Computed values

With SevenNet-l3i5 (machine-learned potential), we obtain for RuPtInSb (Cm) (remark: without LO-TO splitting) a highest Γ-point phonon frequency of 191 cm^-1.
Calculations on beta-Si3N4 (P63/m) (uniaxial strain ε = -3% along [1-100]) with DFT-r2SCAN (remark: without LO-TO splitting) yield a highest Γ-point phonon frequency of 1084 cm^-1. Experimentally, unstrained Si3N4 (beta, P63/m) has a highest zone-centre phonon of 1045 cm⁻¹ (ceramic, 300 K, micro-Raman).
Calculations on NaBiO3 (R3c) with MACE-MPA-0+D3(BJ) (machine-learned potential) (remark: without LO-TO splitting) yield a highest Γ-point phonon frequency of 671 cm^-1.
Calculations on HfN (P63/mmc) (at p = 10 GPa) with DFT-PBEsol (remark: without LO-TO splitting) yield a highest Γ-point phonon frequency of 703 cm^-1.
Calculations on SnGeS2 (R-3m) with MACE-MPA-0 (machine-learned potential) (remark: without LO-TO splitting) yield a highest Γ-point phonon frequency of 235 cm^-1.
With DFT-r2SCAN, we obtain for Mg3SbBi (P3m1) (remark: without LO-TO splitting) a highest Γ-point phonon frequency of 246 cm^-1.
With PET-OMAD-S (machine-learned potential), we obtain for an atomically thin sheet of InS (remark: without LO-TO splitting) a highest Γ-point phonon frequency of 288 cm^-1.
With DFT-PBEsol, we obtain for Ca2ScTaO6 (P4/mmm) (remark: without LO-TO splitting) a highest Γ-point phonon frequency of 828 cm^-1.